First-principles data

crystal  space group  case  functional  volume [Å³ per atom]  experiment
Rb2NiF6  Fm-3m  +1% biaxial strain in the (001) plane  DFT-PBEsol  17  unstrained Rb2NiF6 (Fm-3m): volume 16.83 Å³/atom (diffraction)
ZrPtCo2Si4  Pm  at 8 GPa  DFT-PBEsol  13  -